Simulation summary

demicheleite-(I) (bismuth sulfide iodide) by OFR2 => average volume per atom 31 A^3/atom [experiment: volume 29.62 Å³/atom (diffraction)]
barium hexaboride (BaB₆) (Pm3̄m) by AM05 => unit-cell edge length a 4.242 Å [experiment: a = 4.268 Å (cubic hexaboride)]
O₁₂Rb₂Se₄Zn₃ (P2₁/c), geometry optimized with r2SCAN by r2SCAN0 => calculated bandgap 6.6 eV
rock-salt lanthanum antimonide (Fm3̄m) by MS2 => ΔEf -1.3 eV/atom [experiment: formation enthalpy -70.8 kcal/mol, or -1.54 eV/atom (NaCl type)]
Au₃Y (Pmmn) by BEEF-vdW => average volume per atom 21 A^3/atom
aluminum trichloride (AlCl₃) (C2/m) by optB88-vdW => unit-cell edge length a 5.960 Å, b-axis lattice constant 10.315 Å, c-axis length 6.118 Å, angle β between lattice vectors a and c 108.55 degrees [experiment: a = 5.914, b = 10.234, c = 6.148 Å (diffraction structure refinement, on the paper's own axes)]
orthorhombic IrV by LAK => average volume per atom 14 A^3/atom [experiment: volume 13.67 Å³/atom (diffraction)]
rock-salt rubidium bromide, using the r2SCAN-rVV10 relaxed structure by r2SCANh => calculated Eg^dir 5.60 eV [experiment: band gap 7.4 eV (rocksalt)]